Simulation summary

Calculations on GeSc2Te4 (R3m) with DFT (LDA) yield a mean atomic volume of 27.2 A^3/atom.
With PBEsol+D3(BJ), we obtain for In4PAs2Sb (Amm2) a mean atomic volume of 28.7 A^3/atom.
Calculations on TiTaMo4 (P2/m, #10) (-1.5% biaxial strain in the (001) plane) with PET-OMAD-S (machine-learned potential) yield a mean atomic volume of 15.4 A^3/atom.
Calculations on LaLuAl2O6 (R3, #146) (+1% biaxial strain in the (0001) plane) with CHGNet 0.3.0 (machine-learned potential) yield a mean atomic volume of 10.9 A^3/atom.
With DFT-PBEsol, we obtain for Ga2AlP2Sb (P3m1, #156) a mean atomic volume of 23.1 A^3/atom.
Calculations on ScAlO3 (R3m, #160) with PBE+D3(BJ) yield a mean atomic volume of 11.2 A^3/atom. In experiments on ScAlO3 (Pnma), the volume is 9.30 Å³/atom (283 K, diffraction).
With DFT-r2SCAN, we obtain for CoPdPAs (Pmm2) a mean atomic volume of 14.5 A^3/atom.
Calculations on CdS (P6_3mc, #186) (at 3 GPa) with Stillinger-Weber (force field) yield a mean atomic volume of 23.7 A^3/atom. In the lab, CdS (F-43m) at ambient pressure shows a volume of 24.81 Å³/atom (diffraction).